Compound; Symmetry; Functional; Volume [Å³ per atom]; measured
Cu2S; P6_3/mcm; hybrid DFT (HSE06); 17.0; Cu2S (P43212): volume 15.02 Å³/atom (diffraction)
Pd2BeSi; P21; DFT (r2SCAN); 12.6; -
Na4Cl; R-3m; DFT (r2SCAN); 33.0; -
CrB-type VB; -; DFT (r2SCAN); 9.0; volume 9.16 Å³/atom (295 K, diffraction)
La2Pt2O7; Fd-3m; r²SCANh; 13.2; -
ordered ScZr0.8Ti0.2CoNiAs2; R3m; DFT (r2SCAN); 16.1; -
Mg6WO8; Cmmm; DFT (r2SCAN); 10.1; -
HfTi3N5; Cm; DFT (r2SCAN); 11.0; -
Zr5TiN6; C2/m; DFT (r2SCAN); 11.7; -
YNbN2; R3m; DFT (r2SCAN); 12.3; -
Mg2PbN; P6_3/mmc; DFT (r2SCAN); 17.6; -
Na2AlNbO5; Cc; DFT (r2SCAN); 12.0; -
Ba4Ca2NdAgHf8O24; Pm; DFT (r2SCAN); 13.8; -
MgZrN2; P3m1; hybrid DFT (HSE06); 12.6; -
MgNb2N3; P-31m; DFT (r2SCAN); 10.4; -
ScVCrSn; F-43m; DFT (r2SCAN); 18.1; -
ScNb3O6; P6322; SCAN; 12.0; -
Li2TiWO6; R3; r²SCANh; 10.4; -
MoRuSi; Pnma; DFT (r2SCAN); 13.9; -
Ba2CdSbO6; Fm-3m; DFT (r2SCAN); 14.9; -
Y2Sc4SiS5; C2/m; DFT (r2SCAN); 19.5; -
InAlN2; P-4m2; DFT (r2SCAN); 12.8; -
YRh4Cd; P6_3mc; DFT (r2SCAN); 16.8; -
KTlRe2O8; P2_1; DFT (r2SCAN); 18.5; -